| Formula | Symmetry | Case | Theory | Remark | Result | experiment |
|---|---|---|---|---|---|---|
| Au3Ag2In4 | P3m1, #156 | neutral In antisite on the Au site (next to 4 Ag and 4 In), relative to the pure elements, supercell of 36 atoms | HSE06 | doubtful: it includes the strain energy of another functional's geometry | formation energy 0.38 eV | - |
| ilmenite-type CuVO3 | R-3 | Ta substituting for Cu, 1 in 8 | PBEsol | doubtful: the cell isn't fully relaxed | substitution energy -3.51 eV | - |
| CoGaGe | P4/nmm, #129 | (001) facet, 10.9-Å-thick slab | PBEsol | - | density of states within about 0.2 eV of the Fermi level 0.617 states/eV per atom; largest spin moment on one atom 0.483 μB | - |
| Sr2CoPtO6 | I4/m, #87 | - | r²SCAN | doubtful: it relaxed to a cell whose proportions differ from the given one's by over 8% | volume 12.0 Å³ per atom | - |
| Mn2CrGeN | I4/mcm, #140 | (100) facet, 10.3-Å-thick slab | PBEsol | doubtful | work function 3.81 eV | - |
| Ba3NbFe2O9 | P-3m1, #164 | neutral Ba vacancy defect (site 1 of 2), supercell size: 30 atoms | PBEsol | doubtful: the average over energy may be far from the value at the Fermi level itself, and can even change the other way | density of states within about 0.4 eV of the Fermi level 0.223 states/eV per atom; spin polarisation near the Fermi level -5.87 % | - |
| Co3CuAl3 | Cm | - | HSE06 | - | density of states within about 0.4 eV of the Fermi level 0.309 states/eV per atom; spin polarisation near the Fermi level -18.54 %; largest spin moment on one atom 2.091 μB | - |
| Cr2Ni9Sn | P4/mmm, #123 | neutral Ni vacancy defect (site 4 of 4), supercell size: 48 atoms | PBEsol | - | density of states within about 0.4 eV of the Fermi level 1.115 states/eV per atom; spin polarisation near the Fermi level 50.99 %; net spin moment of the cell 16.04 μB; largest spin moment on one atom 2.075 μB | - |
| MgHfPd2 | P63/mmc | neutral Hf-on-Mg antisite, 32-atom cell | r²SCAN | - | mean outward shift of the defect site's first shell of neighbours -0.005 Å; largest shift of a host atom 0.049 Å | - |
| WPtCu | P4/nmm, #129 | (100) facet, 4.1-Å-thick slab | LDA | - | work function 4.92 eV | - |
| WTiMo2Se8 | Imm2, #44 | neutral Mo antisite on the Se site (site 4 of 4), relative to the pure elements, supercell of 24 atoms | HSE06 | doubtful: it includes the strain energy of another functional's geometry | formation energy 3.85 eV | - |
| B8N3P4As | Pmm2 | Zn substituting for B (site 1 of 6), 6.25% Zn | HSE06 | doubtful: a missing or small moment may come from starting with too little spin, or none | calculated gap between filled and empty levels 0.000 eV; net spin moment of the cell 0.000 μB; largest spin moment on one atom 0.000 μB | - |
| Cs2NaMnH6 | P-3m1, #164 | neutral Cs vacancy defect, relative to the pure elements, supercell of 30 atoms | GAM | doubtful | formation energy 0.98 eV | - |
| Ti3Se4 | C2/m, #12 | (110) facet, 16.6-Å-thick slab | EV93 | - | calculated band gap 0.00 eV | bulk Ti3Se4 (C2/m): band gap = 0 eV (metallic, no gap) |
| Nb6O | C2/m, #12 | neutral Nb vacancy defect (site 2 of 2), supercell size: 28 atoms | r²SCAN | - | largest shift of a host atom 0.106 Å | - |
| NaCoF3 | Pnma, #62 | (100) facet, 5.6-Å-thick slab | r2SCAN+rVV10 | not the ground state | calculated band gap 1.68 eV | - |